First-principles data

Task: estimate the PBEsol result for Sc on the Ca site (Sc_{Ca}) in ilmenite-type calcium metastannate (substitution level 1/14).
Answer: theoretical widest gap near the Fermi level 2.956 eV and theoretical gap between filled and empty levels 0.000 eV
When undoped CaSnO3 (R-3) is measured, the band gap is 4.4 eV (powder, optical absorption).

Q: What does vdW-DF-cx give for a monoclinic Ag4SiSe4(0 1 0) slab [Cm] (17.6 Å thick film)?
A: The ionization potential is 5.4 eV.

Q: What does HSE06 give for the (110) surface of Nb2Mo3 [P4/mmm] (9.0 Å film)?
A: The theoretical band gap is 0.0 eV.

Q: What does PBEsol+D3(BJ) give for an orthorhombic In2SeS(1 1 0) slab [Pmn21] (7.6 Å thick film) (remark: doubtful: it includes the strain energy of another functional's geometry)?
A: The surface energy is 0.7 J/m².

Q: What does GAM give for a monoclinic NbRh(0 0 1) slab [P21/m] (9.7 Å thick film)?
A: The work function is 3.9 eV.

Q: What does HSE06 give for a tetragonal TaCo3(1 0 0) slab [I4/mmm] (7.2 Å thick film)?
A: The theoretical band gap is 0.0 eV.

Task: estimate the r2SCAN result for a cubic V2WFe(1 1 0) slab [Fm-3m] (6.2 Å thick film) (remark: doubtful).
Answer: mean distance to the nearest neighbour 2.550 Å, distance between the film's outermost nuclei 4.266 Å and shortest distance between two atoms 2.529 Å

Q: What does HSE06 give for neutral Pt on the In site (Pt_{In}) (3-fold site) in tetragonal BaPtIn5 [P4/mmm] (periodic cell with 28 atoms)?
A: The density of states within about 0.4 eV of the Fermi level is 0.347 states/eV per atom.

Task: estimate the PBEsol result for a tetragonal TaIr2Ga(1 0 0) slab [I4/mmm] (8.0 Å thick film).
Answer: surface energy 2.8 J/m²

Q: What does HISS give for monoclinic Ba2BiNbO6 [C2/m] (remark: doubtful)?
A: The hole mass (harmonic mean over directions) is 0.386 m_e.

Q: What does vdW-DF3-opt1 give for an orthorhombic Nb8Ir(0 1 0) slab [Fmmm] (9.7 Å thick film) (remark: doubtful: it includes the strain energy of another functional's geometry)?
A: The surface energy is 3.0 J/m².

Q: What does r2SCAN+SOC give for trigonal CsMgTlCl6 [P312] (remark: doubtful)?
A: The hole mass (harmonic mean over directions) is 8.861 m_e.

Q: What does PBEsol+DMFT give for Zn on the Na site (Zn_{Na}) (site 1 of 2) in weberite Na2NiGaF7 (substitution level 1/8) (remark: not the ground state)?
A: The largest lasting moment of a d shell in the paramagnet is 1.946 μB and the largest instantaneous moment of a d shell is 1.960 μB.

Q: What does HSE06 give for a monoclinic Sc2Zr2O7(0 1 0) slab [C2/m] (13.3 Å thick film)?
A: The ionization potential is 7.8 eV.

Task: estimate the r2SCAN+D4 result for an isolated sheet of monoclinic CuTeSeCl [P21/c] (1 ML).
Answer: mean electron effective mass 1.45 electron masses

Q: What does rVV10 give for monoclinic SnSb3Te6 [Cm]?
A: The lowest optical phonon at the zone centre (negative if imaginary) is 31.76 cm⁻¹.

Q: What does r2SCAN give for a neutral Ba self-interstitial (Ba_{i}) in triclinic BaBiSe3 [P-1] (periodic cell with 30 atoms)?
A: The theoretical widest gap near the Fermi level is 0.608 eV and the theoretical gap between filled and empty levels is 0.608 eV.
Measurements on undoped BaBiSe3 (orthorhombic BaBiSe3 type, P212121) find a band gap of 0.9 eV (powder, 300 K, diffuse reflectance).

Q: What does LAK give for Lu substituting for Mo (site 1 of 2) in MoN [P63/mmc] (6.25% Lu)?
A: The density of states within about 0.4 eV of the Fermi level is 0.371 states/eV per atom.

Q: What does LDA give for a cubic CuSn2(1 1 1) slab [Fm-3m] (11.1 Å thick film) (remark: doubtful: it includes the strain energy of another functional's geometry)?
A: The surface energy is 0.6 J/m².

Task: estimate the PBEsol+D3 result for a rhombohedral BaLaNO(11-20) slab [R3m] (9.4 Å thick film) (remark: doubtful: it includes the strain energy of another functional's geometry).
Answer: surface energy 1.2 J/m²

Task: estimate the PBEsol result for a rhombohedral YZnAsO(11-20) slab [R-3m] (3.9 Å thick film).
Answer: surface energy 0.8 J/m²

Q: What does PET-MAD-S 1.6+D3(BJ) (machine-learned potential) give for monoclinic MgBeSe2 [Cm] (remark: without LO-TO splitting)?
A: The highest zone-center phonon frequency is 517 cm⁻¹.

Q: What does MS0 give for a neutral Cl vacancy defect (Vac_{Cl}) in a sheet of CaOCl (periodic cell with 24 atoms) (remark: doubtful)?
A: The ionization potential is 6.8 eV.

Task: estimate the HSE06 result for trigonal Ga3Al2BAs6 [P3m1].
Answer: theoretical widest gap near the Fermi level 0.797 eV and theoretical gap between filled and empty levels 0.797 eV

Q: What does r2SCAN+SOC give for a neutral Ir vacancy defect (Vac_{Ir}) in tetragonal IrZnGa4 [I4/mcm] (periodic cell with 24 atoms)?
A: The density of states within about 0.4 eV of the Fermi level is 0.376 states/eV per atom.

Task: estimate the BEEF-vdW result for tetragonal NaAcPb2S4 [I4/mmm].
Answer: mean electron effective mass 0.19 electron masses

Q: What does r2SCAN give for Ag3Zn3In [P63/m]?
A: The lattice constant a is 7.583 Å, the lattice constant c is 4.676 Å, the density is 9.049 g/cm³, the mean distance to the nearest neighbour is 2.722 Å and the shortest distance between two atoms is 2.689 Å.

Q: What does PBEsol give for a rhombohedral K2AgNiBr6(10-10) slab [R-3] (6.3 Å thick film)?
A: The electron affinity is 5.9 eV.

Task: estimate the PBEsol result for a tetragonal Ti3GaN(1 0 0) slab [P4/mbm] (14.1 Å thick film).
Answer: surface energy 2.3 J/m²

Q: What does BEEF-vdW give for cubic gadolinium iridate (Gd2Ir2O7) [Fd-3m]?
A: The density of states within about 0.4 eV of the Fermi level is 0.416 states/eV per atom, the spin polarisation near the Fermi level is -4.82 % and the largest spin moment on one atom is 6.753 μB.

Task: estimate the PBEsol result for a neutral N interstitial in IrRh2Al8 [P1] (33-atom cell, from the pure elements).
Answer: formation energy -0.1 eV

Task: estimate the PBEsol result for the (001) surface of IrAl2 [Cmcm] (17.8 Å film).
Answer: surface energy 1.9 J/m²